DFT (PBEsol) run on Cu4 Ga4 Ir1 Ni1 (P4mm, #99), -1.5% uniaxial strain parallel to [001] finished: mean transverse strain ε_trans = 0.737 %
DFT (LDA) run on cuprite-type Ag2O (Pn-3m, #224) finished: elastic stiffness coefficient c11 = 104.4 GPa, elastic stiffness coefficient c12 = 103.4 GPa, elastic stiffness coefficient c44 = -3.74 GPa
SevenNet-0 (machine-learned potential) run on O1 Pb6 S5 (C2/m, #12) finished: formation energy = -0.57 eV atom⁻¹
PET-OMat-S (machine-learned potential) run on Cs2 P2 Si1 (Ibam, #72), -1.5% uniaxial strain parallel to [010] finished: mean atomic volume = 34.2 A^3/atom [measured: unstrained Cs2 P2 Si1 (Ibam): volume 32.66 Å³/atom (diffraction)]